Calculated properties

crystal  space group  case  method  V/N [Å^3/atom]  measured
HfSi3O8  P2/m, #10  -  PET-OMAD-S (machine-learned potential)  8.9  -
ordered Hf0.25Zr0.75N  P-3m1, #164  P-3m1 order with 12% unlike pairs  DFT-PBEsol  11.7  -
delta′-Ti2N  I4_1/amd, #141  -  GFN1-xTB (tight binding)  12.2  volume = 12.58 Å³/atom (diffraction)
TiSi  Cmmm, #65  -  DFT-r2SCAN  14.4  -
ordered Hf0.75Zr0.25O2  C2/m, #12  -1% biaxial strain in the (001) plane  DFT (LDA)  12.1  -
ordered Hf0.75Ti0.25N  Pmm2, #25  -  PET-OMat-S (machine-learned potential)  11.2  -
Zr2S2SeTe  P3m1, #156  -  vdW-DF  28.0  -
Au3Cu4  Imm2, #44  -2% biaxial strain in the (001) plane  PET-OMAD-S (machine-learned potential)  13.7  -
Pt3NiAl4  R3, #146  -  DFT-r2SCAN  14.0  -
ordered Ge0.75Si0.25  Pmn2_1, #31  -0.75% uniaxial strain along [001]  DFT (LDA)  21.1  -
Ga4Te2SeS  P3m1, #156  P3m1 order with 25% unlike pairs  PET-MAD-S 1.6+D3(BJ) (machine-learned potential)  26.5  -
In6Se7  P21/m  at 2 GPa  DFT (LDA)  23.7  In6Se7 (P21) at ambient pressure: volume = 25.55 Å³/atom (diffraction)
Ta  Im-3m, #229  -  revPBE  18.5  volume = 18.06 Å³/atom (diffraction)
CdZnS2  P3m1  +1% biaxial strain in the (0001) plane  Stillinger-Weber (force field)  22.4  -
ordered Hf0.4Ti0.6N  R-3m, #166  -  PET-OMat-S (machine-learned potential)  10.5  -
Si3GeSn2  Imm2, #44  +1% biaxial strain in the (001) plane  DFT (LDA)  24.1  -
YSc2In2N5  I4mm  -  DFT-r2SCAN  12.7  -
vacancy-ordered double perovskite Cs2SnBr6  Fm-3m  -  DFT-r2SCAN  36.8  -
SiO2  P6_222, #180  -2% biaxial strain in the (0001) plane  BKS (force field)  13.6  unstrained SiO2 (P6222): volume = 13.23 Å³/atom (diffraction)
Ag5Ge2  R-3m  -0.5% biaxial strain in the (10-10) plane  PET-OMat-S (machine-learned potential)  18.9  -
MnCoPt6  P4mm, #99  -  PET-OMat-S (machine-learned potential)  14.9  -
Ga2NP  R3m, #160  -0.8% uniaxial strain along [0001]  DFT-PBEsol  15.5  -
BVCGe  R3m, #160  -  PBE+D3(BJ)  11.5  -
t-Te  -  -0.8% uniaxial strain along [1-100]  SevenNet-l3i5 (machine-learned potential)  35.3  unstrained Te (P3121): volume = 34.00 Å³/atom (diffraction)